Calculated properties

| Compound | Space group | Case | Theory | Remark | Result | experiment |
|---|---|---|---|---|---|---|
| Al₆CuIrMo | I4mm, No. 107 | (100)-oriented surface, 6.0 Å thick layer | r2SCAN | - | work function 4.40 eV | - |
| AuCuSn₂ | P-3m1, No. 164 | (11-20)-oriented surface, 4.2 Å thick layer | PBE | - | density of states within about 0.2 eV of the Fermi level 0.558 states/eV per atom | - |
| Al₃AsSb₂ | Imm2, No. 44 | V_Al× center (next to 2 As and 2 Sb), 30-site supercell | LDA | - | theoretical widest gap near the Fermi level 0.875 eV; theoretical gap between filled and empty levels 0.000 eV | - |
| ordered Ge₀.₂₅Si₀.₇₅ | P3m1, No. 156 | V_Ge× center (site 4 of 4), 48-site supercell | PBEsol | doubtful: the moment doesn't fit the electron count, so bands are partly filled on this k-mesh | net spin moment of the cell 0.500 μB; largest spin moment on one atom 0.079 μB | - |
| Mo₂NbS₈Ta | - | freestanding sheet | PBE | - | work function 5.99 eV | - |
| ordered GaTe₀.₅Se₀.₅ | Cm, No. 8 | - | PBE+D3(BJ) | - | theoretical smallest direct gap 0.676 eV | GaTe0.5Se0.5 (alloy, monoclinic, C2/m): band gap 1.8 eV (nanostructure, photoluminescence) |
| Si3C | - | (11-20) film, about 8 Å thick, with Ge for the outermost Si | revPBE | - | work function 4.27 eV | - |
| AsGaInN | P3m1, No. 156 | - | PBEsol+D3 | - | density of states within about 0.4 eV of the Fermi level 0.294 states/eV per atom | - |
| Mg₂Pb₃S₆Sn | P3m1, No. 156 | V_Mg× center (site 1 of 2), relative to the pure elements, supercell of 36 atoms | PBE | - | formation energy 2.66 eV | - |
| vanadium(III) oxybromide | - | freestanding sheet | PBE+rVV10L+U | doubtful: the run may have ended in a false, metastable or unconverged electronic or spin state | work function 5.49 eV | - |
| HfO₈TiV₂ | Cm, No. 8 | - | r2SCAN | - | volume 11.9 Å³ per atom | - |
| CoCu | R-3m, No. 166 | (11-20)-oriented surface, 3.7 Å thick layer | PBE | - | surface energy 1.97 J/m² | - |